First-principles data

We ran r²SCAN on orthorhombic Sr2YGaS5 (Cmc21) and found that its upper limit of the phonon spectrum is 406 cm^-1, its highest long-wavelength LO phonon frequency ωLO is 406 cm^-1, its phonon band centre is 187 cm^-1, its Debye temperature from the mean phonon frequency is 358 K, its widest gap in the phonon density of states is 35 cm^-1 and its E_ZPE is 34.7 meV/atom.
We ran r²SCAN+rVV10 on ZnScInTe3 (Cmcm) and found that its upper limit of the phonon spectrum is 245 cm^-1 and its highest long-wavelength LO phonon frequency ωLO is 245 cm^-1.
When C15 HfNi2 (Fd-3m) is calculated with r²SCAN, the upper limit of the phonon spectrum is 354 cm^-1, the phonon band centre is 166 cm^-1, the Debye temperature from the mean phonon frequency is 319 K, the widest gap in the phonon density of states is 11 cm^-1, the E_ZPE is 30.9 meV/atom and the specific heat at constant volume at 298 K is 0.237 kJ/(kg K).
When tetragonal BaSr2CoO5 (I4/mcm) is calculated with r²SCAN+U, the upper limit of the phonon spectrum is 738 cm^-1, the phonon band centre is 265 cm^-1, the Debye temperature from the mean phonon frequency is 509 K, the widest gap in the phonon density of states is 241 cm^-1, the E_ZPE is 49.3 meV/atom and the specific heat at constant volume at 298 K is 0.422 kJ/(kg K).
When 4H-BaMnO3 is calculated with r²SCAN+U, the upper limit of the phonon spectrum is 718 cm^-1, the phonon band centre is 335 cm^-1, the Debye temperature from the mean phonon frequency is 643 K, the widest gap in the phonon density of states is 45 cm^-1, the E_ZPE is 62.4 meV/atom and the specific heat at constant volume at 298 K is 0.408 kJ/(kg K). In experiments on BaMnO3 (15R hexagonal perovskite, R-3m), the Debye temperature is 358 K (ceramic, calorimetric, relaxation calorimetry).
When β-FeP4 (C2/c) is calculated with r²SCAN, the upper limit of the phonon spectrum is 542 cm^-1, the highest long-wavelength LO phonon frequency ωLO is 534 cm^-1, the phonon band centre is 340 cm^-1, the Debye temperature from the mean phonon frequency is 653 K, the widest gap in the phonon density of states is 0 cm^-1 and the E_ZPE is 63.3 meV/atom.
We ran r²SCAN+rVV10 on triclinic PtAu2F8 (P-1) (remark: may be too low, without LO-TO splitting) and found that its upper limit of the phonon spectrum is 601 cm^-1.
When orthorhombic KH2PO4 is calculated with r²SCAN, the upper limit of the phonon spectrum is 2638 cm^-1, the highest long-wavelength LO phonon frequency ωLO is 2638 cm^-1, the phonon band centre is 730 cm^-1, the Debye temperature from the mean phonon frequency is 1400 K, the widest gap in the phonon density of states is 1082 cm^-1 and the E_ZPE is 135.7 meV/atom. As measured, KH2PO4 (I-42d) has a Debye temperature of 237 K (from elastic constants).
We ran r²SCAN on Cd2SnSiP4 (I-4) and found that its upper limit of the phonon spectrum is 472 cm^-1, its highest long-wavelength LO phonon frequency ωLO is 472 cm^-1, its phonon band centre is 231 cm^-1, its Debye temperature from the mean phonon frequency is 443 K, its widest gap in the phonon density of states is 71 cm^-1 and its E_ZPE is 43.0 meV/atom.
We ran r²SCAN on InAlN2 (Pmc21) and found that its upper limit of the phonon spectrum is 804 cm^-1, its highest long-wavelength LO phonon frequency ωLO is 804 cm^-1, its phonon band centre is 428 cm^-1, its Debye temperature from the mean phonon frequency is 820 K, its widest gap in the phonon density of states is 56 cm^-1 and its E_ZPE is 79.5 meV/atom.
When monoclinic CaZnF5 (C2/c) is calculated with r²SCAN (remark: has imaginary modes; may be too low, without LO-TO splitting), the upper limit of the phonon spectrum is 584 cm^-1.
We ran r²SCAN on rhombohedral Sr3InRhO6 (R-3c) and found that its upper limit of the phonon spectrum is 601 cm^-1, its highest long-wavelength LO phonon frequency ωLO is 601 cm^-1, its phonon band centre is 291 cm^-1, its Debye temperature from the mean phonon frequency is 559 K, its widest gap in the phonon density of states is 0 cm^-1 and its E_ZPE is 54.2 meV/atom.